First-principles data

Formula & Symmetry & System & measured & Theory & Remark & Result \\
\hline
molybdite (MoO$_{3}$) & - & -0.8% biaxial strain in the (100) plane & MoO3 (orthorhombic alpha-MoO3, Pnma): smallest direct gap 3.2 eV (nanostructure, diffuse reflectance spectroscopy) & vdW-DF-C09 & - & calculated smallest direct gap 2.613 eV \\
SnLa$_{2}$Br$_{2}$ & R-3m, No. 166 & - & - & CAM-B3LYP & - & calculated band gap 3.37 eV \\
W$_{4}$Se$_{5}$Te$_{3}$ & P3m1, No. 156 & +1% biaxial strain in the (0001) plane & - & LDA & doubtful: the gap is so narrow that the bands may be crossed or inverted & calculated smallest direct gap 0.572 eV \\
CsUCuSe3 & Cmcm & +1.5% biaxial strain in the (100) plane & - & LDA & - & density of states within about 0.4 eV of the Fermi level 1.094 states/eV per atom; spin polarisation near the Fermi level 97.23 %; largest spin moment on one atom 1.849 μB; energy relative to the unstrained cell 3.282 meV/atom; mean in-plane stress, positive in tension 1.250 GPa \\
C$_{6}$HF$_{5}$O & Cc, No. 9 & - & - & r2SCAN+D3(BJ) & - & lattice constant a 21.14 Å; lattice constant b 5.649 Å; lattice constant c 16.25 Å; density 2.130 g/cm³; mean distance to the nearest neighbour 1.280 Å; β of the conventional cell 117.4 ° \\
Co$_{2}$YCaSi & Imm2, No. 44 & - & - & r2SCAN & - & volume 18.0 Å³/atom \\
C$_{5}$H$_{12}$Cl$_{2}$N$_{2}$Pd & P2$_{1}$2$_{1}$2$_{1}$, No. 19 & at 3 GPa & - & HSE06 & doubtful & hole mass (harmonic mean over directions) 3.947 m_e \\
Zr2AgNi3In2 & P-4m2 & +3% uniaxial strain along [001], other dimensions held & - & HSE06 & - & density of states within about 0.2 eV of the Fermi level 0.477 states/eV per atom; energy relative to the unstrained cell 7.566 meV/atom; uniaxial stress, positive in tension 4.679 GPa \\
Pb$_{4}$CdS$_{4}$Se & R3m, No. 160 & +0.75% uniaxial strain along [11-20] & - & r2SCAN & - & volume 25.9 Å³/atom \\
RhCr & Pmma, No. 51 & - & - & PBEsol & - & lattice constant a 4.141 Å; lattice constant b 2.627 Å; lattice constant c 4.552 Å; density 10.39 g/cm³; mean distance to the nearest neighbour 2.546 Å \\
Cu$_{2}$PtMn & P4/mmm, No. 123 & at 2.5 GPa & - & PBEsol & - & change in volume -1.327 % \\
Ga$_{2}$Ti$_{5}$ & C2/m, No. 12 & - & - & r2SCAN & - & mean distance from the Ga site to its 12 nearest neighbours 2.854 Å \\
C20H14N2O8 & P-1 & at 4 GPa & - & r2SCAN+D4 & - & calculated band gap 1.51 eV \\
Ca3Sc2O6 & I4/mmm & - & - & mBEEF & - & hole mass (harmonic mean over directions) 1.304 m_e \\
WMoIr2Co4 & Amm2 & - & - & PBEsol & - & volume 12.3 Å³/atom \\
HNiOCl & Cm, No. 8 & spins parallel & - & PBEsol & - & net moment 0.50 μB/atom \\
C$_{10}$H$_{6}$Cl$_{2}$N$_{2}$S$_{2}$ & P-1, No. 2 & at 3 GPa & - & GW (G0W0@r2SCAN) & - & calculated band gap 3.85 eV \\
TaCsBr$_{3}$ & P6$_{3}$/mmc, No. 194 & - & - & r2SCAN+rVV10 & doubtful: the k-mesh, or the interpolation on it, may be too coarse & density of states within about 0.2 eV of the Fermi level 0.296 states/eV per atom \\
RhTa$_{5}$ & Cmmm, No. 65 & +3% uniaxial strain along [100] & - & r2SCAN+D3(BJ)-ATM & - & calculated band gap 0.00 eV \\
Ag2CdSiTe4 & I-4 & on the lattice of Ag2ZnSiTe4 & - & HSE06 & - & calculated band gap 1.62 eV \\
Ga$_{2}$NiRh$_{3}$ & P-3m1, No. 164 & -1% uniaxial strain along [1-100] & - & BEEF-vdW & - & density of states within about 0.2 eV of the Fermi level 0.803 states/eV per atom; spin polarisation near the Fermi level -47.91 %; largest spin moment on one atom 0.704 μB \\
BiTe & Fm-3m, No. 225 & - & volume 33.85 Å³/atom (diffraction) & AM05 & - & volume 33.3 Å³/atom \\
MnPd4Pt & C2/m & +2% biaxial strain in the (001) plane & - & PBEsol & - & longest distance from Pt to its first shell of neighbours 2.800 Å; strain normal to the (001) plane -1.613 % \\
Ge$_{2}$BiIn$_{3}$Te$_{8}$ & Pm, No. 6 & - & - & r2SCAN+rVV10 & - & energy of formation -0.26 eV/atom \\